Simulation summary

When HgPb2Br4 (mercury lead bromide) in C2/m, no. 12 is calculated with HSEsol, the calculated band gap is 2.01 eV.

When a (100) film of YPd2Si2 (about 8 Å thick, with Ni for the outermost Pd) is calculated with HSEsol, the calculated band gap is 0.00 eV.

We ran HSE12s on a freestanding sheet of RhClI2 in C2/m, no. 12 (2-layer slab) and found that its calculated band gap is 2.35 eV.

We ran PBEsol on a (100)-oriented surface of intermetallic NbPd4 in I4/m, no. 87 (9.4-Å-thick slab) and found that its calculated band gap is 0.00 eV.

We ran PBEsol on RbLiBr2 in P4/nmm and found that its calculated band gap is 3.85 eV.

We ran PBEsol+DMFT on a sheet of Hf2VSnS8 in P2/m (2 layers) and found that its calculated band gap is 0.00 eV.

When a (001)-oriented surface of CeTeCl in P4/nmm, no. 129 (8.1-Å-thick slab) is calculated with PBEsol+SOC, the calculated band gap is 0.00 eV.

When intermetallic CaPd4In2 in I4/mcm, no. 140 is calculated with HISS, the calculated band gap is 0.00 eV.

We ran HSE06 on a (110)-oriented surface of FeB-type zirconium monosilicide (5.0-Å-thick slab) and found that its calculated band gap is 0.00 eV. In experiments on bulk ZrSi (B27, Pnma), the band gap is 0 eV (metallic, no gap).

We ran HSE06 on intermetallic MgSc2Pt2 in P4/mbm, no. 127 and found that its calculated band gap is 0.00 eV.

When V2SeS3N6Cl4 in P1, no. 1 is calculated with M05, the calculated band gap is 2.32 eV.

When Y2Au3Ge in Pmm2 is calculated with PBEsol, the calculated band gap is 0.00 eV.

When tetragonal AgCsCl2 is calculated with r2SCAN, the calculated band gap is 2.80 eV. Experiment gives AgCsCl2 (Cmcm) an optical gap of 4.17 eV (powder, UV-vis spectrum).

We ran PBEsol on Ca2PtLi in Cm and found that its calculated band gap is 0.00 eV.

When a (11-20)-oriented surface of ordered In0.6Al0.4Sb in R3m, no. 160 (4.5-Å-thick slab) is calculated with TASK, the calculated band gap is 1.92 eV.

When a (0001)-oriented surface of intermetallic Rh7Ni2 in P-31m, no. 162 (12.8-Å-thick slab) is calculated with r2SCAN, the calculated band gap is 0.00 eV.